DFT results

AgCuSe (copper silver selenide) (space group Cmcm) was studied in AFQMC on cohesion (with the RPA's size correction), where its E_coh (AFQMC) equals 3.10 eV per atom and its correlation share of E_coh equals 56 %. RuSc2Si2 (space group C2/m) was studied in DFT-PBE, where its D_calc equals 4.75 g/cc, its energy above the convex hull of competing phases equals 8 meV per atom, its cohesive energy Ec equals 5.70 eV per atom and its density of states at the Fermi energy equals 0.65 per eV per atom. Th2CeO6 (space group P-3m1) was studied in r²SCAN+U, where its formation energy from the elements equals -4.11 eV per atom. Hg3Tl2Te4 (space group C2/c) was studied in r²SCAN+rVV10, where its D_calc equals 8.72 g/cc, its energy above the convex hull of competing phases equals -19 meV per atom and its cohesive energy Ec equals 2.12 eV per atom. Within r²SCAN+rVV10, CsCdCl3 (space group P4/mmm) is found to have a volume per atom of 28.4 Å^3/atom. In the lab, CsCdCl3 (P63/mmc) shows a volume of 29.21 Å³/atom (diffraction). Within DFT (r2SCAN), B20 MnSi (space group P213) is found to have a volume per atom of 11.8 Å^3/atom. Experimentally, MnSi (P213) has a volume of 11.82 Å³/atom (diffraction). Within DFT (r2SCAN), Sr2Na2NCl3 (space group R-3m) is found to have a magnetic moment of 0.00 Bohr magnetons per atom. Rb2Ir2F13 (space group P-1) was studied in DFT (r2SCAN), where its D_calc equals 4.72 g/cc, its energy above the convex hull of competing phases equals 15 meV per atom, its cohesive energy Ec equals 3.61 eV per atom and its density of states at the Fermi energy equals 0.52 per eV per atom. Within DFT (r2SCAN), Sn4MgCs2 (space group F-43m) is found to have a D_calc of 4.35 g/cc and a cohesive energy Ec of 2.56 eV per atom. Within r²SCAN+rVV10, La3SbSe3 (space group Cc) is found to have a computed electronic band gap of 1.05 eV. Within DFT (r2SCAN), BaAuC3N3 (space group P4/nmm) is found to have a volume per atom of 18.8 Å^3/atom. Within DFT (r2SCAN), IrFe2 (space group I4/mmm) is found to have a largest local moment of 3.13 Bohr magnetons, a magnetisation μ0M of 2.08 T, a magnitude of the spin polarization at the Fermi level of 40 % and a FM stabilisation energy against the most favourable competing order of 91 meV per magnetic atom.